tetragonal Ti2Rh5Co2Al5 in No. 99 by SevenNet-l3i5 (machine-learned potential) => elastic tensor component C44 89.01 GPa
beta-quartz germanium dioxide in No. 180 by r2SCAN+D3(BJ) => V/N 16.2 Å³/atom [experimental value: GeO2 (P42/mnm): volume = 9.21 Å³/atom (diffraction)]
germanium selenide, free-standing 2D crystal by PBEsol => electron affinity (EA) 3.44 eV
MgInAlO4 in R3m by PBE => incompressibility 155 GPa
tetragonal CsPbBr2I in No. 123, +0.8% uniaxial strain along [110] by PBEsol (remark: without LO-TO splitting) => ω_max(Γ) 88 cm⁻¹
ReSSe, free-standing 2D crystal, on the lattice of WSSe by PBE (remark: doubtful) => E_vac − EF 4.11 eV
trigonal In5ScN6 in No. 157 by GFN1-xTB (tight binding) (remark: without LO-TO splitting) => ω_max(Γ) 542 cm⁻¹
MoReS4 in P-6m2, at 1 GPa by LDA => DOS near EF (about ±0.2 eV) 0.536 states/eV per atom, max. atomic spin moment ms 0.000 Bohr magnetons
B27-titanium monoboride by r2SCAN => DOS near EF (about ±0.2 eV) 0.447 states/eV per atom
trigonal ScGaN2 in No. 156, on the lattice of InGaN2 by PBE => lowest optical-branch frequency at the BZ center (negative for an imaginary mode) 138.3 cm⁻¹
monoclinic FeNiO2 in No. 12, -1.5% uniaxial strain along [010] by PBEsol => longest center-to-vertex distance in the Ni coordination polyhedron 2.096 Å, avg. transverse strain εT 0.507 %
tetragonal TaWC2 in No. 123, +1.2% biaxial strain in the (100) plane by PBE (remark: doubtful) => strain energy Es 5.442 meV atom⁻¹
SnGeSiSe6 in P2, +1.6% biaxial strain in the (100) plane by PBEsol (remark: doubtful: the gap is so narrow that the bands may be inverted) => hole eff. mass (directional harmonic avg.) 0.919 mₑ
tetragonal ScGaAlN3 in No. 107 by PBE => a 3.079 Å, unit-cell parameter c 12.73 Å, theoretical density 5.055 g cm⁻³, average distance from each atom to its closest neighbor 2.043 Å, shortest Sc–X distance (X in the first shell) 2.179 Å, longest center-to-vertex distance in the Sc coordination polyhedron 2.220 Å
copper by PBE => V/N 11.8 Å³/atom [experimental value: volume = 11.83 Å³/atom (diffraction)]
tetragonal HfSnSi2O8 in No. 119 by SevenNet-0 (machine-learned potential) => incompressibility 202 GPa